Na4AuIBrCl (space group P2/m), -1.6% uniaxial strain along [001] by r²SCAN → strain energy per atom 0.615 meV atom⁻¹, σ (uniaxial, tension positive) -0.453 GPa
RhAl3 (space group Pmmn) by HSE06 (remark: doubtful: it includes the strain energy of another functional's geometry) → E − E(P63/mmc) 93.33 meV atom⁻¹
Y2Pt3NiAl2 (space group P3m1) by PBEsol → intrinsic resistivity at 300 K 20.4 micro-ohm cm
BaPb2SnTe4 (space group P4/mmm) by HSE06 → CBM effective mass 0.15 m0
Au2ZnSiS4 (space group I-42m) by PBEsol → calculated lowest direct band-gap energy E_dir 0.283 eV
NaInSTe (space group Cc) by HSE06 (remark: doubtful: it includes the strain energy of another functional's geometry) → ΔH_f -0.85 eV atom⁻¹
PtS (platinum monosulfide) (space group P4_2/mmc) by PET-OMAD-S (machine-learned potential) → Hill shear modulus 29.21 GPa, Hill-averaged Young's modulus 81.75 GPa, second-order elastic constant C11 183.2 GPa, second-order elastic constant C12 66.98 GPa, second-order elastic constant C13 129.3 GPa, second-order elastic constant C33 290.9 GPa
KRb2Cu3As2 (space group R-3m) by r²SCAN+D3(BJ)-ATM → atomic volume 25.9 Å³/atom
SrAgO2 (space group P4/mmm) by r²SCAN+D3(BJ)-ATM → ΔH_f -1.70 eV atom⁻¹
Sr2HgMoO6 (space group I4/m) by HSE06 → calculated band gap 2.86 eV
MgCd2Hg2O5 (space group P1) by PBEsol → atomic volume 15.7 Å³/atom
MgZn4Se3Te2 (space group R3m), -2% biaxial strain in the (0001) plane by HSE06 → calculated band gap 1.49 eV
SrTiPt2Ga (space group I-4m2), -1.5% biaxial strain in the (001) plane by HSE06 → calculated band gap 0.00 eV
BiYO3 (space group R-3) by r²SCAN+D3(BJ) (remark: without LO-TO splitting) → ω_max(Γ) 571 1/cm
Ca2PbBr6 (space group C2/m), +2.4% biaxial strain in the (001) plane by GW (G0W0@PBE) → calculated band gap 4.92 eV
ordered W1.5Mo1.5Al (space group Pmm2) by PBEsol → intrinsic resistivity at 300 K 21.7 micro-ohm cm
Ba2SiGeO6 (space group P2_1) by r²SCAN → ΔH_f -2.86 eV atom⁻¹
K2Na2MgZn3P4 (space group Fmm2), +2% uniaxial strain along [100] by LDA → atomic volume 20.3 Å³/atom
Cs2NaIrCl6 (space group Fm-3m) by rev-vdW-DF2 → atomic volume 27.3 Å³/atom
LaSc2F3At6 (space group Cm) by DD-RSH-CAM → calculated lowest direct band-gap energy E_dir 2.825 eV
Hf4PtRh (space group P4/mmm) by PBEsol → density of electronic states g(E) within roughly 0.2 eV on either side of the Fermi level 0.677 states/eV per atom, Hill shear modulus 64.45 GPa, Hill-averaged Young's modulus 170.8 GPa, second-order elastic constant C11 242.1 GPa, second-order elastic constant C12 133.7 GPa, second-order elastic constant C13 131.8 GPa
BAs (boron monoarsenide) (space group R-3m) by PET-OMat-S (machine-learned potential) → atomic volume 14.2 Å³/atom [lab value: BAs (F-43m): volume 13.63 Å³/atom (diffraction)]
ordered Cu3Se0.5S1.5 (space group R3) by MACE-MPA-0 (machine-learned potential) → ΔH_f -0.14 eV atom⁻¹
rhombohedral arsenic(III) telluride, -0.8% biaxial strain in the (0001) plane by BEEF-vdW → atomic volume 29.8 Å³/atom [lab value: unstrained As2Te3 (C2/m): volume 28.25 Å³/atom (diffraction)]
Si4GeC3 (space group P-43m) by LDA → calculated band gap 0.00 eV
ZrSnBr8 (space group P2) by rVV10 → calculated lowest direct band-gap energy E_dir 1.219 eV
Fe6ZnSi (space group P4/mmm) by r²SCAN (remark: doubtful: it relaxed to a cell whose proportions differ from the given one's by over 8%; without LO-TO splitting) → ω_max(Γ) 349 1/cm
Mg2HgZnSeTe3 (space group Cm) by r²SCAN → mean bond length at the Mg site for 4-fold coordination 2.740 angstrom, mean bond length at the Hg site for 4-fold coordination 2.800 angstrom
Ta2Se3 (space group P2_1/m), +1.2% biaxial strain in the (100) plane by HSE06 → atomic volume 20.3 Å³/atom
Ti5Si (space group R32) by HISS → wavenumber of the lowest-lying optical phonon at the Brillouin zone centre (negative if imaginary) 125.5 1/cm
Mg2Al2S3Te2 (space group P-3m1), -2.4% biaxial strain in the (0001) plane by HSE06+D3 (remark: without LO-TO splitting) → ω_max(Γ) 586 1/cm
W5Mo (space group P4/mmm) by r²SCAN → density of electronic states g(E) within roughly 0.2 eV on either side of the Fermi level 0.439 states/eV per atom, Drude ħω_p (rms average over x, y and z) 7.316 eV, basal-plane Drude plasma energy ħω_p 7.324 eV, bare c-axis plasma frequency ω_p,c 7.300 eV, ρ × λ (directional average) 8.838 10⁻¹⁶ Ω m², ρ_0λ within the basal plane 8.870 10⁻¹⁶ Ω m²